Simulation summary

When unstrained PtCo (phase not stated) is measured, the Young's modulus is 196.13 GPa (tempered after quenching, partly ordered). With EAM (force field), we obtain for PtCo in Pm-3m (in the CoFe lattice) a modulus of rigidity (Hill average) of 98.32 GPa, a Young's modulus (Voigt–Reuss–Hill average) of 271.3 GPa, a C11 of 434.8 GPa, a C12 of 345.5 GPa and a C44 of 165.6 GPa.
Measurements on NbP (I41md) find a C11 of 350 GPa (tetragonal non-centrosymmetric, single crystal, 77 K, ultrasound pulse-echo) and a C33 of 280 GPa (tetragonal, 1.8 K, ultrasound pulse-echo with density). Calculations on NbP in I4_1md with rev-vdW-DF2 yield a modulus of rigidity (Hill average) of 110.1 GPa, a Young's modulus (Voigt–Reuss–Hill average) of 276.8 GPa, a C11 of 330.9 GPa, a C12 of 150.3 GPa, a C13 of 123.6 GPa and a C33 of 269.0 GPa.
Calculations on 2H-Si0.5Ge0.5 with GFN1-xTB (tight binding) yield a modulus of rigidity (Hill average) of 37.59 GPa, a Young's modulus (Voigt–Reuss–Hill average) of 96.75 GPa, an energy difference ΔE with respect to the I-4m2 phase of 33.38 meV/atom, a Voigt-Reuss-Hill Poisson ratio ν_VRH of 0.287 and a theoretical Vickers hardness (Hv, empirical model) of 5.676 GPa.
As measured, VN (Fm-3m) has a shear modulus of 159 GPa (isotropic average) and a Young's modulus of 357 GPa (NaCl type). As measured, VN (Fm-3m) has a C11 of 533 GPa (film, line-focus acoustic microscopy) and a Poisson's ratio of 0.256 (film, VRH average of measured elastic constants). As measured, VN (cubic, Fm-3m) has a C12 of 142 GPa (epitaxial single-crystal film on MgO(001), 2.6 um thick, SAW velocity directional variation) and a C44 of 138 GPa (epitaxial single-crystal film on MgO(001), 1.2 um thick, SAW velocity directional variation). With GFN1-xTB (tight binding), we obtain for rock-salt VN in Fm-3m a modulus of rigidity (Hill average) of 45.72 GPa, a Young's modulus (Voigt–Reuss–Hill average) of 125.2 GPa, a C11 of 211.7 GPa, a C12 of 133.7 GPa, a C44 of 50.80 GPa and a Voigt-Reuss-Hill Poisson ratio ν_VRH of 0.369.
With PET-MAD-S 1.6+D3(BJ) (machine-learned potential), we obtain for ordered Ga0.5Al0.5As in P3m1 a modulus of rigidity (Hill average) of 40.24 GPa, a Young's modulus (Voigt–Reuss–Hill average) of 101.3 GPa, a C11 of 129.3 GPa, a C12 of 47.12 GPa, a C13 of 31.17 GPa and a C33 of 151.1 GPa.
Experiment gives MgO (Fm-3m) a shear modulus of 131 GPa. Experiment gives MgO (cubic, Fm-3m) a Young's modulus of 320 GPa. Calculations on wurtzite MgO in P6_3mc with MACE-MPA-0 (machine-learned potential) yield a modulus of rigidity (Hill average) of 49.89 GPa, a Young's modulus (Voigt–Reuss–Hill average) of 131.5 GPa, a C11 of 204.2 GPa, a C12 of 101.5 GPa, a C13 of 88.68 GPa and a C33 of 141.2 GPa.
Calculations on Zr2HfCN2 in P3m1 with PET-OMat-S (machine-learned potential) yield a modulus of rigidity (Hill average) of 145.4 GPa, a Young's modulus (Voigt–Reuss–Hill average) of 360.8 GPa, a C11 of 423.3 GPa, a C12 of 129.3 GPa, a C13 of 146.9 GPa and a C33 of 395.5 GPa.
Calculations on In3As2Sb in P3m1 with PET-OMAD-S (machine-learned potential) yield a modulus of rigidity (Hill average) of 21.65 GPa, a Young's modulus (Voigt–Reuss–Hill average) of 56.35 GPa, a C11 of 80.79 GPa, a C12 of 31.57 GPa, a C13 of 28.31 GPa and a C33 of 87.85 GPa.
With PET-MAD-S 1.6 (machine-learned potential), we obtain for HfSiC2 in P6_3mc a modulus of rigidity (Hill average) of 76.67 GPa, a Young's modulus (Voigt–Reuss–Hill average) of 198.5 GPa, a C11 of 280.4 GPa, a C12 of 93.60 GPa, a C13 of 104.0 GPa and a C33 of 286.1 GPa.
Experiment gives Si (Fd-3m) a shear modulus of 65.97 GPa (298 K), a Young's modulus of 170 GPa (single crystal, bulk value) and a microindentation hardness of 1150 kgf/mm², or 11.28 GPa. Experiment gives Si (amorphous) a Poisson's ratio of 0.22 (298 K). With PBE, we obtain for lonsdaleite Si a modulus of rigidity (Hill average) of 61.83 GPa, a Young's modulus (Voigt–Reuss–Hill average) of 150.6 GPa, a relative energy (diamond lattice taken as zero) of 11.01 meV/atom, a Voigt-Reuss-Hill Poisson ratio ν_VRH of 0.218 and a theoretical Vickers hardness (Hv, empirical model) of 9.336 GPa.
With AM05, we obtain for Cd2SSe in P-4m2 a modulus of rigidity (Hill average) of 17.46 GPa, a Young's modulus (Voigt–Reuss–Hill average) of 47.28 GPa, a C11 of 83.23 GPa, a C12 of 31.87 GPa and a C13 of 47.19 GPa.
Calculations on VTiO4 in Pc with PET-OMat-S (machine-learned potential) yield a modulus of rigidity (Hill average) of 94.82 GPa and a Young's modulus (Voigt–Reuss–Hill average) of 240.2 GPa.
With MACE-MPA-0 (machine-learned potential), we obtain for Ga3PAs2 in P3m1 a modulus of rigidity (Hill average) of 38.24 GPa, a Young's modulus (Voigt–Reuss–Hill average) of 97.36 GPa, a C11 of 128.9 GPa, a C12 of 46.46 GPa, a C13 of 38.76 GPa and a C33 of 137.4 GPa.
With LDA, we obtain for ScLiS2 in P-6m2 a modulus of rigidity (Hill average) of 16.43 GPa and a Young's modulus (Voigt–Reuss–Hill average) of 45.61 GPa.
Calculations on LiIn3 in Pm-3m with PBE yield a modulus of rigidity (Hill average) of 10.13 GPa, a Young's modulus (Voigt–Reuss–Hill average) of 27.55 GPa, a C11 of 47.39 GPa, a C12 of 25.56 GPa, a C44 of 9.64 GPa and a Voigt-Reuss-Hill Poisson ratio ν_VRH of 0.360.
Calculations on Ni2Pd2GeSi3 in Pm with MACE-MPA-0 (machine-learned potential) yield a modulus of rigidity (Hill average) of 61.55 GPa and a Young's modulus (Voigt–Reuss–Hill average) of 162.4 GPa.